Computed values

monoclinic ordered Sn0.5Ge0.5S in Cm by PET-OMat-S (machine-learned potential) => lowest optical phonon frequency at Γ (imaginary shown as negative) 73.66 1/cm
monoclinic ordered PbS0.5Te0.5 in Pm by DFT-PBE => average electron effective mass 0.67 m₀
Sr2TiSnO6 in Fm-3m, -1.6% uniaxial strain along [110] by rigid-ion Morse (force field) => cell volume per atom 13 Å³/atom
trigonal MoReSe9W in P3m1 by DFT (LDA) => heat of formation 0.3 eV per atom
YSc2In2N5 in Imm2 by DFT-PBEsol => cell volume per atom 12 Å³/atom
NaGdSSe in R3m by MACE-MPA-0 (machine-learned potential) => cell volume per atom 25 Å³/atom
orthorhombic ordered Ge0.25Si0.75O2 in Cmmm, ε = -2.25% along [010], all other strain components zero by DFT-PBE => directionally averaged hole effective mass (harmonic mean) 1.259 m₀, uniaxial stress (tension positive) -13.00 GPa
tetragonal Ba2O6SnTi in P4/mmm, under biaxial strain of +1% in the (110) plane by SCAN => directionally averaged hole effective mass (harmonic mean) 1.198 m₀
face-centered cubic Pt by revTPSS => stiffness matrix element C44 83.12 GPa; vs lab value: C44 = 76.5 GPa (single crystal, 300 K)
rhombohedral AsFe2IZr2 in R3m, shear strain of +3.6% between the [1-100] and [0001] directions by DFT-PBE => elastic strain energy 5.769 meV atom⁻¹, shear stress 2.881 GPa
YScBN3 in C2/m by DFT-r2SCAN (remark: doubtful) => average electron effective mass 0.30 m₀
SnCdSe2, sheet by HSE06@PBE (remark: doubtful) => electron affinity 3.8 eV
NbSi6C7 in R3m, +1% biaxial strain in the (0001) plane by DFT-r2SCAN => cell volume per atom 11 Å³/atom
α-BrSe, under biaxial strain of -0.8% in the (010) plane by HSE06@PBE => computed bandgap energy 1.5 eV
GePTe2Ti, 2D form, under an in-plane biaxial strain of +1% by PET-OMat-S (machine-learned potential) => lowest optical phonon frequency at Γ (imaginary shown as negative) 10.99 1/cm
monoclinic Cu7InO4 in C2/m by MACE-MPA-0 (machine-learned potential) (remark: without LO-TO splitting) => top zone-centre optical mode 627 1/cm
monoclinic ordered In0.875Al0.125As0.75Sb0.25 in Pm by PET-OMat-S (machine-learned potential) => heat of formation -0.2 eV per atom
orthorhombic ordered Hf0.5Zr0.5As2 in Pmn2_1, (100) biaxial strain, ε∥ = +3%, ε⊥ = 0 by revPBE => electronic density of states near the Fermi level (within about 0.4 eV) 0.176 states/eV per atom, elastic strain energy 26.01 meV atom⁻¹, average in-plane stress (tensile positive) 6.508 GPa
trigonal Br6CoMnTl2 in P-3m1 by DFT-PBE => electronic density of states near the Fermi level (within about 0.2 eV) 0.713 states/eV per atom, spin polarization near EF -61.80 %, maximum atom-resolved spin moment 4.323 μB
tetragonal O6PtSr2Te in I4/m, 6 GPa by PET-MAD-S 1.6 (machine-learned potential) => cell volume per atom 13 Å³/atom
hexagonal STaTe in P-6m2 by r²SCAN+rVV10 => DOS(EF) 1.125 states/eV per atom
Sn2STe in Cm, -2% uniaxial strain along [100] by PW91 => cell volume per atom 29 Å³/atom
cubic In3Zr in Pm-3m by DFT-PBEsol => mass density 8.285 g/cm³, average nearest-neighbor distance ⟨dNN⟩ 3.137 Å, cell length a 4.436 Å, mean In-site bond distance (CN = 12) 3.137 Å
tetragonal LaO4Ta in I-4m2 by DFT-PBE => cell volume per atom 16 Å³/atom; vs lab value: LaO4Ta (Cmc21): volume = 13.70 Å³/atom (diffraction)